First-principles data

- Hf₅ZrN₆ in P31m, trigonal: DFT-PBE density of electronic states g(E) within roughly 0.4 eV on either side of the Fermi level 0.250 states/eV per atom
- W₂MoGe₂Si₄ in Cm, monoclinic: WC density of electronic states g(E) within roughly 0.4 eV on either side of the Fermi level 0.178 states/eV per atom
- L12 LaTl3 in Pm-3m, Hg substituting for Tl, 1 in 24: vdW-DF-cx density of electronic states g(E) within roughly 0.4 eV on either side of the Fermi level 0.436 states/eV per atom
- NbVN2 in P-6m2, Zr substituting for Nb, 25% Zr: DFT-PBEsol (remark: doubtful) density of electronic states g(E) within roughly 0.4 eV on either side of the Fermi level 0.297 states/eV per atom
- cubic perovskite SrNbO₃: DFT-PBEsol density of electronic states g(E) within roughly 0.4 eV on either side of the Fermi level 0.235 states/eV per atom
- ordered W₀.₅Mo₀.₅Al₃ in P-1, triclinic: DFT-PBEsol density of electronic states g(E) within roughly 0.4 eV on either side of the Fermi level 0.523 states/eV per atom, spin polarization near the Fermi level 6.40 %, maximum site-projected spin moment 0.396 Bohr magnetons
- rutile vanadium dioxide in P4₂/mnm, tetragonal, Sb incorporated on the vanadium sublattice, 1 in 8: DFT-PBE density of electronic states g(E) within roughly 0.4 eV on either side of the Fermi level 0.548 states/eV per atom
- YTh₃ in Pm-3m, cubic, La incorporated on the Th sublattice, 1 in 24: r2SCAN+D3(BJ) density of electronic states g(E) within roughly 0.4 eV on either side of the Fermi level 1.467 states/eV per atom
- HfTiNbN3 in Imm2, neutral Hf vacancy, 30-atom cell: DFT-PBEsol density of electronic states g(E) within roughly 0.4 eV on either side of the Fermi level 0.357 states/eV per atom
- tungsten mononitride in P6₃/mmc, hexagonal, neutral H interstitial, 36-atom cell: LAK density of electronic states g(E) within roughly 0.4 eV on either side of the Fermi level 0.382 states/eV per atom
- Hf₂TiNb₃N₆ in P3m1, trigonal, neutral vacant N site (site 3 of 6), 48-atom cell: DFT-PBE density of electronic states g(E) within roughly 0.4 eV on either side of the Fermi level 0.378 states/eV per atom
- ε-Ti2N in P42/mnm, neutral Ti vacancy, 24-atom cell: TPSS density of electronic states g(E) within roughly 0.4 eV on either side of the Fermi level 0.616 states/eV per atom
- layered LiTiO₂: DFT-r2SCAN density of electronic states g(E) within roughly 0.4 eV on either side of the Fermi level 0.422 states/eV per atom
- ordered TiS₀.₂₅Se₁.₇₅ in Pm, monoclinic, As incorporated on the Se sublattice (site 7 of 7), 1 in 28: GFN1-xTB (tight binding) density of electronic states g(E) within roughly 0.4 eV on either side of the Fermi level 0.843 states/eV per atom
- PbNbO₃ in Pm-3m, cubic: r2SCAN+rVV10 density of electronic states g(E) within roughly 0.4 eV on either side of the Fermi level 0.367 states/eV per atom
- Hf2Mo2C3 in R3m: DFT-r2SCAN density of electronic states g(E) within roughly 0.4 eV on either side of the Fermi level 0.419 states/eV per atom
- cubic Laves phase SrPd₂ in Fd-3m, cubic, neutral H interstitial, 24-atom cell: DFT-PBEsol density of electronic states g(E) within roughly 0.4 eV on either side of the Fermi level 0.450 states/eV per atom
- MoSiO₄ in Cmmm, orthorhombic, F incorporated on the O sublattice (next to 1 Si), 25% F: rSCAN density of electronic states g(E) within roughly 0.4 eV on either side of the Fermi level 0.380 states/eV per atom
- W₂Ta in P-3m1, trigonal, Re incorporated on the Ta sublattice, 1 in 9: LAK (remark: doubtful) density of electronic states g(E) within roughly 0.4 eV on either side of the Fermi level 0.444 states/eV per atom
- Ge₂InSbTe₅ in P3m1, trigonal: DFT-PBE density of electronic states g(E) within roughly 0.4 eV on either side of the Fermi level 0.330 states/eV per atom
- HfMoN₂ in P3, trigonal, neutral vacant Mo site (3-fold site), 36-atom cell: DFT-PBEsol density of electronic states g(E) within roughly 0.4 eV on either side of the Fermi level 0.273 states/eV per atom
- Sr3Ta2NbO9 in P-3m1: PW91 density of electronic states g(E) within roughly 0.4 eV on either side of the Fermi level 0.229 states/eV per atom
- lanthanum chromium triantimonide in Pbcm, orthorhombic: DFT-r2SCAN density of electronic states g(E) within roughly 0.4 eV on either side of the Fermi level 0.444 states/eV per atom, spin polarization near the Fermi level 15.60 %, maximum site-projected spin moment 3.082 Bohr magnetons [expt.: ordered moment = 1.91 μB (single crystal, for Cr, 10 K, neutron diffraction)]
- Ag₃Ga in Pm-3m, cubic, Al incorporated on the Ga sublattice, 1 in 8: DFT-r2SCAN (remark: doubtful) density of electronic states g(E) within roughly 0.4 eV on either side of the Fermi level 0.340 states/eV per atom